Simulation summary

## Ba3Sr3Pb2S2 (P-4m2)
PET-OMat-S (machine-learned potential) results
cell volume per atom: 41 Å³ per atom

## Mg2Zn5O7 (R3m, no. 160)
r2SCAN results
cell volume per atom: 12 Å³ per atom

## HAlO2 (Pmn21, no. 31), pressurized to 10 GPa
PBE results
cell volume per atom: 7 Å³ per atom
expt.: HAlO2 (Pmn21) at ambient pressure: volume 7.05 Å³/atom (diffraction)

## Ge2BiTaO6 (Amm2)
MACE-MPA-0 (machine-learned potential) results
cell volume per atom: 16 Å³ per atom